DFT results

compound	symmetry	system	functional	remark	result	expt.
rhombohedral MoScO$_{2}$(10$\bar{1}$0) surface	R$\bar{3}$m	3.5 Å film	HISS	-	calculated energy gap 0.00 eV	-
orthorhombic Ti$_{2}$GeO$_{6}$	C222	-	DFT-PBEsol	doubtful	hole conductivity effective mass (directional harmonic mean) 2.283 m₀	-
Ni2Zn3Ge	Fd-3m	Fe substituting for Ni, 1 in 8	PBEsol+DMFT	-	largest screened d-shell local moment in the paramagnetic phase 0.625 Bohr magnetons; largest instantaneous d-electron local moment 1.764 Bohr magnetons	-
rhombohedral Fe$_{4}$Mn$_{3}$	R3	aluminum substitutional on iron ($\mathrm{Al_{Fe}}$) (site 2 of 2), 1 in 20	DFT-HSE06	doubtful: this method may have relaxed the cell to another structure than the given one	ΔE$_{sub}$ -0.55 eV	-
orthorhombic Pd$_{2}$CaSb	Pnma	tantalum substitutional on calcium ($\mathrm{Ta_{Ca}}$), 1 in 8	DFT (LDA)	doubtful: it includes the strain energy of another functional's geometry	ΔE$_{sub}$ 3.01 eV	-
YCuO3	Pbcm	(010) surface, 18.2 Å film	SCAN+rVV10	-	electron affinity χ 4.92 eV	-
tetragonal In$_{3}$Al$_{2}$AgSe$_{8}$	P$\bar{4}$	-	DFT-r2SCAN	-	bulk modulus B$_{0}$ 33 GPa	-
hexagonal CaAs(10$\bar{1}$0) surface	P$\bar{6}$2m	18.0 Å film	DFT-PBEsol	-	workfunction 3.11 eV	-
L21 SnCo$_{2}$Mn	-	tantalum substitutional on tin ($\mathrm{Ta_{Sn}}$), 1 in 8	DFT-r2SCAN	-	average DOS within approximately ±0.4 eV of the Fermi level 0.498 states/eV per atom; degree of spin polarisation around E$_{F}$ 7.14 %; total spin magnetic moment of the cell 41.71 Bohr magnetons; largest atomic spin magnetic moment 3.601 Bohr magnetons	-
tetragonal Co$_{2}$Pt$_{2}$SiGe	P4mm	nickel substitutional on cobalt ($\mathrm{Ni_{Co}}$), 6.25% Ni	DFT-r2SCAN	-	lattice parameter a 3.588 Å; lattice constant c 6.138 Å; average bond length at the dopant site (12 nearest neighbors) 2.576 Å; change in cell volume per atom -0.033 %	-
monoclinic Ni$_{2}$VGe(010) surface	P2$_{1}$/m	3.8 Å film	DFT-PBEsol	-	average DOS within approximately ±0.2 eV of the Fermi level 1.014 states/eV per atom	-
tetragonal Ti$_{2}$HfC$_{2}$N	I4mm	neutral hydrogen interstitial ($\mathrm{H_{i}}$), 30-atom cell	DFT-r2SCAN	-	maximum atomic displacement in the host lattice 0.120 Å	-
V4AgAuS8	Cm	-	PET-MAD-S 1.6 (machine-learned potential)	-	S-wave velocity of the polycrystalline material 2.437 km/s; Debye temperature from elastic wave velocities 303.3 K	-
tetragonal ZnAg$_{2}$GeTe$_{4}$	I$\bar{4}$	vanadium substitutional on germanium, 1 in 4	r²SCAN+rVV10	-	ΔE$_{sub}$ -0.18 eV	-
monoclinic ZnCaBa	P2$_{1}$/m	-	DFT-r2SCAN	-	atomic volume 39.2 Å^3/atom	-
monoclinic Zn$_{2}$NiSc$_{3}$	P2/m	-	WC	-	average DOS within approximately ±0.4 eV of the Fermi level 0.767 states/eV per atom	-
TiSn3S6Te2	P3m1	P substituting for S (site 3 of 6), 1 in 24	r²SCAN+D3(BJ)	-	lattice parameter a 3.692 Å; lattice constant c 24.35 Å; average bond length at the dopant site (3 nearest neighbors) 2.573 Å; change in cell volume per atom -1.109 %	-
cubic AuBaGe	P2$_{1}$3	arsenic substitutional on germanium ($\mathrm{As_{Ge}}$), 1 in 8	DFT-r2SCAN	-	lattice parameter a 6.944 Å; average bond length at the dopant site (3 nearest neighbors) 2.598 Å; change in cell volume per atom 0.175 %	-
tetragonal RuZr$_{4}$	I4/m	neutral ruthenium vacancy ($\mathrm{V_{Ru}}$), 25-atom cell	r²SCAN+rVV10	-	average DOS within approximately ±0.4 eV of the Fermi level 1.035 states/eV per atom	-
CaZr4Zn5	P4/mmm	(101) surface, 6.6 Å film	PET-OMat-S (machine-learned potential)	-	surface energy σ 1.37 J m⁻²	-
9R-barium ruthenate	R$\bar{3}$m	lanthanum substitutional on barium ($\mathrm{La_{Ba}}$) (site 2 of 2), 1 in 6	SOGGA	doubtful: it includes the strain energy of another functional's geometry	ΔE$_{sub}$ -0.95 eV	-
orthorhombic SnZnAsSb	I2$_{1}$2$_{1}$2$_{1}$	indium substitutional on tin ($\mathrm{In_{Sn}}$), 1 in 8	PET-OMat-S+D3(BJ) (machine-learned potential)	-	ΔE$_{sub}$ 0.07 eV	-
orthorhombic AlZr$_{3}$N	Cmcm	hafnium substitutional on zirconium ($\mathrm{Hf_{Zr}}$) (14-fold site), 5.56% Hf	DFT-r2SCAN	-	lattice parameter a 3.368 Å; cell length b 11.54 Å; lattice constant c 8.974 Å; average bond length at the dopant site (2 nearest neighbors) 2.277 Å; change in cell volume per atom -0.321 %	-
orthorhombic Zn$_{2}$PdLaSi(010) surface	Imm2	8.6 Å film	DFT-PBEsol	-	surface energy σ 1.28 J m⁻²	-
Sc2Se3	-	Pb substituting for Sc in a sheet, 1 in 14	r²SCAN+rVV10	doubtful	valence band maximum below the vacuum level 6.52 eV	-
tetragonal Ga$_{2}$ZrSc$_{2}$	P4/mbm	-	PET-OMAD-S (machine-learned potential)	-	second-order elastic constant C$_{44}$ 59.39 GPa; ν$_{H}$ 0.287; isotropic aggregate V$_{P}$ 4.882 km/s; S-wave velocity of the polycrystalline material 2.670 km/s; Debye temperature from elastic wave velocities 329.8 K	-
cubic SrPo (strontium polonide)	Fm$\bar{3}$m	(001) surface plane, 10.1 Å film	DFT-r2SCAN	-	valence band maximum below the vacuum level 4.54 eV	-
hexagonal CoCsF$_{3}$	P6$_{3}$/mmc	-	DFT (LDA)	-	magnetic moment 0.60 μB per atom	-
cubic Lu$_{8}$CNO$_{6}$	Fm$\bar{3}$m	-	DFT-PBEsol	-	atomic volume 12.8 Å^3/atom	-
β-lead(IV) oxide(001) surface	P4$_{2}$/mnm	5.1 Å film	DFT-r2SCAN	-	mean distance to the closest neighbouring atom 2.044 Å; film thickness (nucleus to nucleus) 3.618 Å; minimum interatomic distance 2.025 Å	-
wolframite-type scandium niobate	-	lead substitutional on scandium ($\mathrm{Pb_{Sc}}$), 1 in 4	DFT-HSE06	doubtful	calculated widest gap in the density of states around E$_{F}$ 2.229 eV	undoped ScNbO4 (monoclinic wolframite-type, P2/c): band gap 4.8 eV (powder, UV-vis diffuse reflectance)
B2 AlOs(110) surface	-	12.7 Å film	DFT-r2SCAN	-	average DOS within approximately ±0.2 eV of the Fermi level 0.799 states/eV per atom	-